DFT results

When ThCoC in P42/mmc is calculated with DFT (r2SCAN), the net spin moment is 0.0 Bohr magnetons per atom.
We ran DFT (r2SCAN) on Na3Pd2AuSe4 in Cm and found that its calculated band gap is 1.2 eV.
When Co6Pd3C in P63/mmc is calculated with DFT (r2SCAN), the heat of formation is 0.4 eV per atom.
When SmBe2ScS5 in Cm is calculated with r2SCAN+rVV10, the theoretical density is 3.81 g/cm³, the ΔE vs. competing phases is 62 meV/atom and the D(EF) is 0.05 per eV per atom.
When IrMo3Te5 in P31m is calculated with r2SCAN+rVV10 (remark: the magnetic order is undecided), the net spin moment is 0.0 Bohr magnetons per atom.
We ran DD-r2SCANH with spin-orbit coupling on Pb2OI2 in C2/m and found that its DD-r²SCANH Eg(min. direct) − Eg(fundamental) is 0.06 eV.
When MgHg3O4 in C2, No. 5 is calculated with r2SCAN+rVV10, the heat of formation is -1.0 eV per atom.
When Ti5Mn4 in I4/mmm, No. 139 is calculated with DFT (r2SCAN) (remark: the magnetic order is undecided), the net spin moment is 0.0 Bohr magnetons per atom.
We ran PBEsol+DMFT at 600 K with a fixed double counting, paramagnetic on CoPtBe2 in Fm-3m, No. 225 (double counting: fixed, bands: pbesol, kelvin: 600) and found that its DMFT spectral gap in the paramagnetic state is 0.0 eV, its ratio of the DMFT effective mass to the band mass is 1.40, its Sommerfeld constant per formula unit calculated within DMFT is 3.7 mJ/(mol K²), its max. long-lived local moment mz (DMFT, PM phase) is 0.20 μ_B and its largest DMFT instantaneous on-site magnetic moment (z component) is 1.31 μ_B.
When Mn2AlB2 (Cmmm) is measured, the volume is 9.35 Å³/atom (diffraction). We ran DFT (r2SCAN) on MAB phase Mn2AlB2 and found that its cell volume per atom is 10 Å^3/atom.
We ran r2SCAN+rVV10 on Sn2WO4 in P42/mcm, No. 132 and found that its heat of formation is -1.6 eV per atom.
We ran hybrid DFT (HSE06) on VSBr in P21/m, No. 11 and found that its calculated Eg^dir is 1.31 eV.
We ran DFT (r2SCAN) on ScRuMoO6 in Cmm2 (remark: the magnetic order is undecided) and found that its maximum magnetic moment on an individual atom is 1.02 μ_B, its μ0M is 0.12 T and its abs((N_↑ − N_↓)/(N_↑ + N_↓)) at EF is 42 %.
When CoPtGa2O6 in P-1, No. 2 is calculated with r2SCAN+U, the calculated Eg^dir is 1.59 eV.
When Ca3MoO5 in Cmcm, No. 63 is calculated with r2SCAN+U, the theoretical density is 4.02 g/cm³ and the ΔE vs. competing phases is 174 meV/atom.
We ran DFT (r2SCAN) on a (10-11)-oriented La3Cu2In3 surface in P-62m, No. 189 and found that its surface energy is 0.9 J/m2.
When Cu3MnGa2Rh2O9 in P-6m2, No. 187 is calculated with r2SCAN+U, the theoretical density is 6.38 g/cm³ and the ΔE vs. competing phases is 65 meV/atom.
We ran DFT (r2SCAN) on LiAg2F6 in C2/c, No. 15 and found that its shear modulus G is 16 GPa and its Young's modulus is 44 GPa.
We ran r2SCAN+U+rVV10 on WOCl2 in C2/m, No. 12 (remark: the magnetic order is undecided) and found that its maximum magnetic moment on an individual atom is 0.90 μ_B, its μ0M is 0.00 T and its abs((N_↑ − N_↓)/(N_↑ + N_↓)) at EF is 0.00 %.
We ran DFT (r2SCAN) on Zr7C2 in P-3m1, No. 164 and found that its theoretical density is 6.28 g/cm³, its ΔE vs. competing phases is 26 meV/atom, its crystal binding energy relative to isolated atoms is 6.59 eV per atom and its D(EF) is 0.57 per eV per atom.
We ran r2SCAN+U+rVV10 on Ni2Mo3Cl14 in C2/m, No. 12 and found that its net spin moment is 0.0 Bohr magnetons per atom.
We ran DFT (r2SCAN) on Zn3GeO5 in P21/c, No. 14 and found that its heat of formation is -1.7 eV per atom.
When Er2Mn3Co4B6 in R-3m, No. 166 is calculated with DFT (r2SCAN), the incompressibility is 155 GPa.
When Nb3MnP4 in P63/mmc is calculated with r2SCAN+rVV10, the maximum magnetic moment on an individual atom is 3.25 μ_B, the μ0M is 0.00 T, the abs((N_↑ − N_↓)/(N_↑ + N_↓)) at EF is 0.00 % and the energy gain of the FM state over the most stable alternative spin configuration is -7 meV per magnetic atom.
When Fe2MoO6 in P21/c, No. 14 is calculated with r2SCAN+U, the cell volume per atom is 12 Å^3/atom.
We ran r2SCAN+rVV10 on gamma-In2Se3 in P61, No. 169 and found that its shear modulus G is 14 GPa and its Young's modulus is 35 GPa.
When LaMnSnO5 in P31m, No. 157 is calculated with r2SCAN+U, the maximum magnetic moment on an individual atom is 3.35 μ_B, the μ0M is 0.00 T and the energy gain of the FM state over the most stable alternative spin configuration is -2.5 meV per magnetic atom.
When MgVO2 in R-3m is calculated with r2SCAN linear response, the Curie-Weiss temperature from linear response is -1636 K.
We ran DFT (r2SCAN) on Zn2Al2O5 in P63/mmc, No. 194 and found that its net spin moment is 0.0 Bohr magnetons per atom.
We ran DFT (r2SCAN) on FePaO4 in I41/amd, No. 141 and found that its maximum magnetic moment on an individual atom is 3.63 μ_B, its μ0M is 0.00 T and its energy gain of the FM state over the most stable alternative spin configuration is -25 meV per magnetic atom.
When Zr3MoN5 in P-4, No. 81 is calculated with DFT (r2SCAN), the heat of formation is -1.5 eV per atom.
When Ni2Pd in P-3m1, No. 164 is calculated with r2SCAN+rVV10, the cell volume per atom is 12 Å^3/atom.